compound & space group & method & remark & ΔEf [eV atom⁻¹] & experiment \\
\hline
TeCl4 & C2/c & RPBE & it relaxed far from the starting structure & -0.62 & formation enthalpy -326.35 kJ/mol (298.15 K) \\
Ba5(BO3)3F & #62 & PBE0 & - & -3.02 & - \\
rutile FeF2 & #136 & r2SCAN+rVV10 & - & -2.38 & formation enthalpy -706 kJ/mol, or -2.44 eV/atom (TiO2 type) \\
L12 Fe3Pt & Pm-3m & PET-OMat (a learned potential that was trained on PBE), at its own relaxed structure and not DFT's & - & -0.08 & - \\
α-WCl6 & - & DFT-PBEsol & - & -0.93 & formation enthalpy -602.5 kJ/mol (298 K) \\
O3-LiCoO2 & - & DFT-HSE06 & - & -1.71 & formation enthalpy -679.6 kJ/mol (powder, 300 K) \\
Hf3Si2 & #127 & HSE06, corrected for spin-orbit coupling & - & -0.86 & - \\
Li2WO4 & #148 & DFT-r2SCAN & - & -2.40 & formation enthalpy -1603 kJ/mol \\
olivine-type BeAl2O4 & - & HSE06+D3 & - & -3.15 & formation enthalpy -2300.8 kJ/mol, or -3.4066 eV/atom (chrysoberyl, 298 K) \\
C15 NdPt2 & - & vdW-DF3-opt2 & - & -1.07 & formation enthalpy -293.8 kJ/mol (powder, direct synthesis calorimetry) \\
SbF3 & #40 & rev-vdW-DF2 & - & -2.39 & formation enthalpy -915.5 kJ/mol, or -2.372 eV/atom (orthorhombic, 298 K) \\
RbSb & #19 & DFT-r2SCAN & - & -0.58 & formation enthalpy -100 kJ/mol, or -0.5182 eV/atom (298.15 K, National Bureau of Standards selected value) \\